Simulation summary

barium boride (Pm3̄m) by HSE06 hybrid DFT -> elastic constant C33 406 GPa, elastic constant C44 113 GPa, elastic constant C66 113 GPa
nickelous oxide (Fm3̄m) by B3LYP -> computed band gap 4.35 eV; vs measured: band gap 4.0 eV (NaCl type, approximate experimental value)
PbVO₃Cl (Pnma) by rev-vdW-DF2 -> lattice constant a 10.110 Å, lattice constant b 5.282 Å, lattice constant c 7.169 Å; vs measured: a = 10.022, b = 5.288, c = 7.171 Å (single crystal, 153 K, single-crystal X-ray diffraction, on the paper's own axes)
Ti₂GeC MAX phase (P6₃/mmc) by B3LYP -> isotropic shear modulus 100 GPa, isotropic Young's modulus 247 GPa, isotropic Poisson's ratio 0.233, elastic constant C11 278 GPa, elastic constant C12 89.9 GPa, elastic constant C13 91.6 GPa
TaCl4 (C2/m) by optB86b-vdW -> computed band gap 1.07 eV
ceria (ceric oxide) (Fm3̄m) by r2SCAN, harmonic (remark: without LO-TO splitting) -> highest zone-center phonon 435 cm⁻¹; vs measured: highest zone-centre phonon 465 cm⁻¹ (fluorite)
lawsonite (CaAl₂Si₂O₇(OH)₂·H₂O) (Cmcm) by LAK -> volume 8.9 Å³ per atom; vs measured: volume 8.88 Å³/atom (295 K, diffraction)
anatase TiO2 (I41/amd) by HSE06+D3 -> formation energy -3.19 eV per atom; vs measured: formation enthalpy -939.7 kJ/mol, or -3.246 eV/atom (anatase, 298 K)
HgCdSBr (Cmmm) by BLYP -> lattice constant a 12.216 Å, lattice constant b 50.280 Å, lattice constant c 4.321 Å
kesterite-type copper zinc tin sulphide by PBE0 -> formation energy -0.60 eV per atom; vs measured: formation enthalpy -468 kJ/mol (at 298 K, by reaction calorimetry from simple sulphides)
Li₂In₂SiS₆ (Cc) by HSEsol -> computed least direct gap 3.23 eV; vs measured: band gap 3.61 eV
Ag3PO4 (P-43n) by PBE0 -> volume 13.9 Å³ per atom; vs measured: volume 13.68 Å³/atom (diffraction)
calcite-type iron(III) borate by revPBE+D3 (remark: D3 may have made this false; without LO-TO splitting) -> highest zone-center phonon 1174 cm⁻¹
ytterbium hexaboride (Pm3̄m) by PBE+D3 -> formation energy -0.42 eV per atom
paramelaconite (Cu₄O₃), r2SCAN-optimized structure by HSE06 hybrid DFT -> computed band gap 2.50 eV; vs measured: Cu4O3 (I41/amd): band gap 1.5 eV (film, optical absorption)
1:2 ordered perovskite barium magnesium tantalum oxide by optB86b-vdW -> volume 13.7 Å³ per atom; vs measured: volume 13.65 Å³/atom (diffraction)
Lu5Si3 (P63/mcm) by AM05 -> volume 21.7 Å³ per atom; vs measured: volume 22.35 Å³/atom (diffraction)
spinel cadmium thiochromite (Fd3̄m) by vdW-DF2 -> volume 21.1 Å³ per atom; vs measured: volume 19.05 Å³/atom (diffraction)
barium iron fluoride (BaFeF₄) (Cmc2₁) by r2SCAN+rVV10 -> cohesive energy 5.10 eV per atom
titanium tin carbide MAX phase by vdW-DF2 -> elastic constant C33 217 GPa, elastic constant C44 70.9 GPa, elastic constant C66 72.4 GPa
scheelite-type sodium metaperiodate (I4₁/a) by BLYP -> volume 15.8 Å³ per atom; vs measured: volume 14.18 Å³/atom (diffraction)
PbFeO(BO₃) (Pnma) by r2SCAN+rVV10 -> formation energy -1.95 eV per atom
aluminium nitride by DFT (PBEsol) -> formation energy -1.47 eV per atom; vs measured: formation enthalpy -318 kJ/mol (298 K, Kubaschewski thermochemical tables)
B2 ScRu by revPBE+D3 -> lattice constant a 3.152 Å; vs measured: a = 3.203 Å (CsCl type)